Calculated properties

compound  space group  system  measured  method  computed E_g [eV]
monoclinic WSn3S5Se3  Cm  -  -  DFT-HSE06  0.00
tetragonal Co3Ni2  P4/mmm  -  -  BEEF-vdW  0.00
orthorhombic Pt3Fe2Co  Pmm2  -  -  TM  0.00
trigonal Pb2CdBeS4  P3m1  -  -  r2SCANh  1.42
triclinic C20F14N4  P-1  P = 3 GPa  -  DD-RSH-CAM  3.82
rhombohedral ordered Cd0.25Hg0.75Se  R3m  -  -  r2SCAN+D3(BJ)  0.00
monoclinic Zr3CoBi  P21/m  -  -  DFT-HSE06  0.00
tetragonal HfMn2AsP  I4mm  -  -  vdW-DF3-opt1  0.00
tetragonal SrAu2Al2  P4/nmm  -  -  DFT-PBEsol  0.00
tetragonal CaAgTe2  P4/mmm  in the unit cell of CaAgSe2  -  BLYP  0.00
β-gallium selenide  P63/mmc  [11-20] axis strained uniaxially by +2%  unstrained GaSe (P63/mmc): band gap 1.94 eV (photoconductivity onset)  SCAN0  2.57
LaSiO  C2/m  -  -  DFT-HSE06  0.97